First-principles data

CsRbS2 (Imm2) by GAM => formation energy from the elements -0.84 eV/atom
In2GaPAs2 (I-4m2, No. 119) by DFT-r2SCAN => reciprocal of the direction-averaged inverse hole effective mass 0.093 m_0
PtZnF4 (I-4, No. 82), constrained to the PdZnF4 lattice by CAM-B3LYP (remark: doubtful: it relaxed to a cell whose proportions differ from the given one's by over 8%) => calculated energy gap 6.84 eV
AsSeI (P21/m, No. 11) by HSE06+D3(BJ) => calculated energy gap 1.60 eV
Au3Pd (Pmm2, No. 25) by DFT-PBEsol => ρ(300 K) 3.0 μΩ·cm
Cd8SeTe7 (P-42m, No. 111) by DFT-PBEsol => average volume per atom 33.4 Å^3/atom
La3NOSe2 (C2/m, No. 12) by r²SCAN+D3(BJ)-ATM (remark: doubtful: it includes the strain energy of another functional's geometry) => formation energy from the elements -2.61 eV/atom
CS14 (R-3m, No. 166), external pressure of 1.5 GPa by DFT (LDA) => average volume per atom 20.9 Å^3/atom; vs experimental value: CS14 (R-3m) at ambient pressure: volume = 25.30 Å³/atom (diffraction)